Formula	Space group	Case	expt.	Method	Average volume per atom [Å3/atom]
Zr₃Ga	P6₃/mmc, No. 194	-	-	WC	20.0
BaO₃	Aea2, No. 41	at 7.5 GPa	-	optB88-vdW	15.1
Ta3Tl	P4/mmm	at 1.5 GPa	-	PBEsol	18.4
Ga₃NPAs	P3m1, No. 156	at 15 GPa	-	PET-OMat-S (machine-learned potential)	16.2
Cu₃Ni	R-3m, No. 166	-	-	PBEsol	11.1
K2CsOBr	P4/mmm	-	-	GAM	34.3
ordered Hg₀.₅Zn₀.₅S₀.₅Se₀.₅	R3m, No. 160	-0.5% biaxial strain in the (0001) plane	-	r²SCAN	24.1
ZrW₃B₄	Pmm2, No. 25	-	-	GAM	10.7
ordered Rb₀.₅K₁.₅NaAs	P3m1, No. 156	-	-	LDA	30.6
rubidium tetrafluoroaurate	Immm, No. 71	-	RbAuF4 (I4/mcm): volume = 18.86 Å³/atom (diffraction)	r²SCAN	17.0
In₂Te	R-3m, No. 166	at 2 GPa	-	HSE06	29.2
BaAg2Ge3	P6/mmm	-	-	r2SCAN+D3(BJ)-ATM	22.0
Y₂BiO₂	I4/mmm, No. 139	-	-	rMS-RPBEl	20.6
InGa3N4	R3m	-	-	SevenNet-0 (machine-learned potential)	12.8
Ni₂PdS₄	Cmmm, No. 65	at 6 GPa	-	PBEsol	14.1
ordered Si₀.₅Sn₀.₅	R3m, No. 160	-	-	r²SCAN	27.2